Simulation summary

When the (1 1 1) face of PdZn$_3$ (Pm-3m) (t$_{film}$ = 8.8 Å) is calculated with HSE, the theoretical electronic band gap is 0.0 eV.
When the (10-10) face of ScIrGa (P-62m) (t$_{film}$ = 12.1 Å) is calculated with r²SCAN+SOC, the theoretical electronic band gap is 0.0 eV.
When Y$_3$GaAl$_3$N$_7$ (Cm) is calculated with HSE12s, the theoretical electronic band gap is 3.4 eV.
We ran HSE on the (11-20) face of Ti$_2$Fe$_3$Sb$_2$ (R3m) (t$_{film}$ = 8.3 Å) and found that its theoretical electronic band gap is 0.5 eV.
We ran GGA-PBEsol on the (10-11) face of MnFe$_6$Ge$_6$ (P6/mmm) (t$_{film}$ = 7.5 Å) and found that its theoretical electronic band gap is 0.0 eV.
We ran r²SCAN+SOC on the (110) surface of Ta8Sn (I4/mmm) (20.8 Å film) and found that its theoretical electronic band gap is 0.0 eV.
We ran HSE on the (3 1 1) face of Mn$_3$Pt (Pm-3m) (t$_{film}$ = 6.5 Å) and found that its theoretical electronic band gap is 0.0 eV. In the lab, bulk Mn3Pt (cubic L1_2, Pm-3m) shows a band gap of 0 eV (metallic, no gap).
When the (11-20) face of CeAgGe (P6$_3$mc) (t$_{film}$ = 4.5 Å) is calculated with GGA-PBEsol, the theoretical electronic band gap is 0.0 eV.